Calculated properties

HSE06 predicts that TiCu2Al (space group Fm-3m) (-3% uniaxial strain along [110]) has a calculated band gap of 0.0 eV. r²SCAN gives Bi (space group #139) (remark: doubtful: it relaxed to a cell whose proportions differ from the given one's by over 8%) a volume of 32 Å³ per atom. Experiment gives Bi (R-3m) a volume of 34.99 Å³/atom (4 K, diffraction). PET-OMAD-S (machine-learned potential) gives LaAgMg3In2 (space group P-4m2) a volume of 24 Å³ per atom. r²SCAN gives Lu2PdAg (space group P4/mmm) (+1.5% uniaxial strain along [110], other dimensions held) (remark: without LO-TO splitting) a highest zone-center phonon of 125 cm⁻¹.